Co3CuN in Pm-3m by HSE06 (remark: without LO-TO splitting) => highest zone-center phonon 683 cm⁻¹
CuHg2AlSe4 in I-4 by GGA-PBEsol (remark: without LO-TO splitting) => highest zone-center phonon 346 cm⁻¹
rubidium osmium fluoride (RbOsF₆) in No. 166 by r²SCAN (remark: without LO-TO splitting) => highest zone-center phonon 679 cm⁻¹
magnesium selenide (MgSe) in No. 136, [001], [110] shear strain component = +3.38% by GGA-PBEsol (remark: without LO-TO splitting) => highest zone-center phonon 310 cm⁻¹
Ti-Hf-Ga compound TiHf₂Ga in No. 123 by GGA-PBEsol (remark: without LO-TO splitting) => highest zone-center phonon 216 cm⁻¹
Nb-Ru compound Nb₂Ru in No. 164 by GGA-PBEsol (remark: without LO-TO splitting) => highest zone-center phonon 249 cm⁻¹
Ba₂Ag₂SeTeH₂ in No. 99, in the Ba₂Ag₂SeTeF₂ lattice by HSE06 (remark: without LO-TO splitting) => highest zone-center phonon 801 cm⁻¹
K3AuO in Pm-3m by GGA-PBEsol (remark: without LO-TO splitting) => highest zone-center phonon 241 cm⁻¹
magnesium telluride (MgTe) in No. 166, ε_[112̄0] = -1%, uniaxial by rev-vdW-DF2 (remark: without LO-TO splitting) => highest zone-center phonon 253 cm⁻¹
Ag₄TiTe₃S in No. 8 by HSE06 (remark: without LO-TO splitting) => highest zone-center phonon 378 cm⁻¹
tin germanide (SnGe) in No. 156, (112̄0) plane strained biaxially by +0.75% by r²SCAN (remark: without LO-TO splitting) => highest zone-center phonon 250 cm⁻¹
TiSi₃C₄ in No. 156 by r²SCAN (remark: without LO-TO splitting) => highest zone-center phonon 875 cm⁻¹
calcium yttrium selenide (CaYSe₂) in No. 123 by LDA (remark: without LO-TO splitting) => highest zone-center phonon 243 cm⁻¹
WZ InP by Vashishta (force field) (remark: without LO-TO splitting) => highest zone-center phonon 358 cm⁻¹; vs observed: InP (zincblende, F-43m): highest zone-centre phonon = 308.2 cm⁻¹ (4.2 K, quoted from earlier work)
AgCuF6 in P312 by HISS (remark: without LO-TO splitting) => highest zone-center phonon 577 cm⁻¹
Rb₄Na₂AsP in No. 187 by HSE06 (remark: without LO-TO splitting) => highest zone-center phonon 161 cm⁻¹
lanthanum gallium tin germanide (La₄Ga₂Sn₃Ge₃) in No. 5 by PET-OMAD-S (machine-learned potential) (remark: without LO-TO splitting) => highest zone-center phonon 228 cm⁻¹
D03 Cu₃Al, (111) plane strained biaxially by -1% by EAM (force field) (remark: without LO-TO splitting) => highest zone-center phonon 280 cm⁻¹
scandium aluminum arsenide (ScAl₄As₅) in No. 82 by GGA-PBEsol (remark: without LO-TO splitting) => highest zone-center phonon 337 cm⁻¹
Cd₂HgS₂Se in No. 44 by r²SCAN (remark: without LO-TO splitting) => highest zone-center phonon 278 cm⁻¹
AcSBr in P4/nmm by r²SCAN (remark: without LO-TO splitting) => highest zone-center phonon 250 cm⁻¹
copper cadmium indium sulfide (CuCdInS₃) in No. 8 by r²SCAN (remark: without LO-TO splitting) => highest zone-center phonon 330 cm⁻¹
MgZnPbSnS₄ in No. 10, ε_[010] = +1.2%, uniaxial by CHGNet 0.3.0 (machine-learned potential) (remark: without LO-TO splitting) => highest zone-center phonon 259 cm⁻¹
gadolinium scandium oxide (Gd₃ScO) in No. 221, at 4.5 GPa by SevenNet-0 (machine-learned potential) (remark: not the ground state; without LO-TO splitting) => highest zone-center phonon 179 cm⁻¹